First-principles data

At the r²SCAN level, trigonal Ta4V6GeSi in P-3m1 (-1% biaxial strain in the (0001) plane) shows a calculated energy gap of 0.00 eV. At the PBEsol level, tetragonal Mn5ZnGa4 in P4/mmm (+1.6% biaxial strain in the (001) plane) shows a calculated energy gap of 0.00 eV. At the B3PW91 level, trigonal Ti3Pt2NiSi3 in P3m1 (+2% uniaxial strain along [11-20]) shows a calculated energy gap of 1.74 eV. According to r²SCAN, MgGeO3 ilmenite (+1% uniaxial strain along [0001]) has a calculated energy gap of 4.76 eV. Experiment gives unstrained MgGeO3 (Pbca) an optical gap of 5.68 eV (polycrystal, 295 K, diffuse reflectance). According to HSEsol, monoclinic C3H3BrN2O3 in P21/m has a calculated energy gap of 4.28 eV. At the HSE06 level, Ca4TeSF4 in Cmmm (+2.4% uniaxial strain along [010]) shows a calculated energy gap of 3.22 eV. At the DD-RSH-CAM level, C5H10N2NiO8 in P-1 (at 2 GPa) shows a calculated energy gap of 6.31 eV. At the LDA level, tetragonal Be8CoIrAl2 in P-4m2 (at 6 GPa) shows a calculated energy gap of 0.47 eV. At the r²SCAN level, TiMnRuAl in F-43m (spins parallel) shows a calculated energy gap of 0.00 eV. At the MS2 level, Cs3LuF6 in Fm-3m (on the lattice of Cs3ScF6) shows a calculated energy gap of 5.47 eV. According to rMS-RPBEl, MnP-type MoAs (+2.25% shear strain between [001] and [010]) has a calculated energy gap of 0.00 eV. According to HSE06, GeSe2 in I-42d has a calculated energy gap of 2.65 eV. As measured, GeSe2 (amorphous) has an optical gap of 2.2 eV (optical absorption). According to HSE06+D3, orthorhombic C2Cl4N3P in Cmcm (at 1 GPa) has a calculated energy gap of 4.83 eV. At the PBEsol level, orthorhombic Ti3Ni4Ge4 in Immm (+1% biaxial strain in the (001) plane, other dimensions held) shows a calculated energy gap of 0.00 eV. At the HSE06 level, trigonal CdZn5Se4Te2 in P31m (+1.6% biaxial strain in the (0001) plane, other dimensions held) shows a calculated energy gap of 1.80 eV. At the HSE06+D3(BJ) level, monoclinic KOsOCl4 in C2/m (+1.6% uniaxial strain along [010]) shows a calculated energy gap of 0.00 eV. According to DD-r2SCANH, tetragonal CdIn2O4 in P-42m has a calculated energy gap of 2.62 eV. At the HSE06+D3 level, orthorhombic SiSe2 in Ibam (at 2 GPa) shows a calculated energy gap of 2.43 eV. Measurements on SiSe2 (phase not stated) at ambient pressure find a band gap of 2.4 eV. At the M05-2X level, hexagonal SiO2 in P6222 (-1.2% uniaxial strain along [0001]) shows a calculated energy gap of 10.73 eV. In the lab, unstrained SiO2 (phase not stated) shows a band gap of 9.0 eV (300 K). According to rev-vdW-DF2, rhombohedral TaWS2Se2 in R3m has a calculated energy gap of 0.00 eV. At the TM level, orthorhombic PuRuB4 in Cmmm (remark: not the ground state) shows a calculated energy gap of 0.00 eV. According to HISS, cubic Sc4Po3Te in Pm-3m has a calculated energy gap of 0.00 eV. According to HSE06, Ba2MnO4 in I4/mmm has a calculated energy gap of 1.80 eV. At the HSE06 level, monoclinic InAl3As4 in P2/c shows a calculated energy gap of 0.00 eV.